Calculated properties

PBE gives a (100)-oriented tetragonal LaPt₂GeSi surface (space group P4/nmm) (8.7 Å slab) a work function of 4.01 eV.

PBEsol gives a (110)-oriented tetragonal CoNi₂Cu₂ surface (space group I4/mmm) (3.5 Å slab) a work function of 4.93 eV.

PBE+D3(BJ) gives a sheet of VS2 (space group P-3m1) (1 layer) a work function of 5.43 eV.

revPBE gives a (112̄0)-oriented rhombohedral Ni₂Al₅ surface (space group R3̄m) (7.0 Å slab) a work function of 3.95 eV.

LDA gives an In-on-Ge substitution in a sheet of GeSb₂Te₄ (on 1 of 4 sublattice sites) a work function of 4.74 eV.

PBEsol predicts that a (010)-oriented orthorhombic Ti₂TaMo₃ surface (space group Cmmm) (9.2 Å slab) has a work function of 4.69 eV.

PBE gives a (010)-oriented orthorhombic Hf₂Ta₃C₅ surface (space group Immm) (6.8 Å slab) a work function of 3.61 eV.

LDA predicts that a (112̄0)-oriented trigonal CoNi₂Si₆ surface (space group P3̄m1) (7.6 Å slab) has a work function of 5.04 eV.

PW91 predicts that the (010) surface of LiTaO3 (space group Cmcm) (11.3 Å film) has a work function of 5.38 eV.

rev-vdW-DF2 gives a sheet of Zr2WTiSe8 (space group P2/m) (2 layers) a work function of 5.33 eV.

PBE predicts that a (110)-oriented tetragonal YInN₂ surface (space group P4/mmm) (7.2 Å slab) has a work function of 3.79 eV.

PBEsol predicts that a slab model of the (001) surface of Ba₂IrO₄ (~13 Å thick, indexed on the ordered crystal's axes, outermost Ba replaced by Sr) has a work function of 2.83 eV.

LDA predicts that a (010)-oriented orthorhombic Mg₂Cu surface (space group Fddd) (4.5 Å slab) has a work function of 3.79 eV.

PBEsol predicts that a (100)-oriented orthorhombic Ti₂Mo₂CN₃ surface (space group Imm2) (7.2 Å slab) has a work function of 3.78 eV.

PBEsol predicts that the (010) surface of Nb2AsP (space group Imm2) (5.1 Å film) has a work function of 4.46 eV.

PBE+D3(BJ) gives a 2D slab of rhombohedral ScSbSeTe₂ (space group R3m) (2-layer) (remark: doubtful) a work function of 5.62 eV.

r²SCAN gives a (110)-oriented Heusler-type Mn₃Si surface (7.9 Å slab) (remark: doubtful) a work function of 4.64 eV.

Experimentally, HfN (Fm-3m) has a work function of 3.7 eV. PBE gives a (101̄0)-oriented hexagonal HfN surface (space group P6₃/mmc) (8.2 Å slab) a work function of 3.77 eV.

r²SCAN predicts that a 2D slab of NbWTe₄ has a work function of 5.04 eV.

AM05 predicts that a (100)-oriented tetragonal BaPtSi₃ surface (space group I4mm) (6.6 Å slab) has a work function of 3.34 eV.

PBE predicts that a (100)-oriented tetragonal Hf₃Ge₂ surface (space group P4/mbm) (3.6 Å slab) has a work function of 3.90 eV.

optB88-vdW gives a slab model of the (0001) surface of Fe₃Sn (with a thickness of about 8 Å) a work function of 4.47 eV.

Measurements on FeSe (P4/nmm) find a work function of 5.05 eV (on the (001) face, by laser photoemission, on a cleaved crystal). rev-vdW-DF2 predicts that a sheet of FeSe (space group P4/nmm) (2 layers) (remark: doubtful) has a work function of 4.58 eV.

PBE+D4 gives the (110) surface of AuAgIn (space group F-43m) (11.3 Å film) a work function of 4.26 eV.

LDA predicts that a (101̄0)-oriented trigonal Ti₂NbAl₃ surface (space group P3̄m1) (15.6 Å slab) has a work function of 4.22 eV.

As measured, Ru (P63/mmc) has a work function of 4.6 eV (metallic Ru on electrode surface). PBE predicts that a (112̄0)-oriented Ru surface (8.2 Å slab) has a work function of 4.41 eV.

vdW-DF-C09 predicts that a 2D slab of rhombohedral NbSTe (space group R3m) (1 ML) (remark: doubtful) has a work function of 5.09 eV.

PBEsol gives a neutral Ga vacancy in a sheet of GaSe (36-atom cell) a work function of 5.66 eV.

r²SCAN gives a (001)-oriented MnP-type WP surface (12.5 Å slab) a work function of 4.88 eV.

r²SCAN gives a (010)-oriented orthorhombic PdNiSi₂ surface (space group Pmn2₁) (5.4 Å slab) a work function of 5.00 eV.

PBE gives the (110) surface of Nb4Ta2C3 (space group C2/m) (9.2 Å film) a work function of 3.29 eV.

PBE predicts that the (11-20) surface of CuAl2SiN4 (space group P-6m2) (4.7 Å film) has a work function of 4.92 eV.